Formula  Space group  Case  Theory  Volume [Å³ per atom]  expt.
ordered Zr₀.₂₅Ti₁.₇₅N  Cm  -  DFT-PBEsol  13  -
ScGaO₃  R3c  -  DFT-PBE  11  -
zinc-blende CuBr  -  -  PET-MAD-S 1.6 (machine-learned potential)  23  volume = 23.09 Å³/atom (diffraction)
TiW₃  R3̄m  -  DFT-PBEsol  16  -
TlGaSeTe  P4/mbm  -  DFT-PBE  30  -
Si₆C  R3m  -  DFT-PBEsol  17  -
ordered Si₀.₅Ge₂.₅P₄  Pm  -  DFT-PBE  23  -
Pb₃ZrTi₂O₉  Cmmm  P = 5 GPa  MACE-MPA-0 (machine-learned potential)  13  -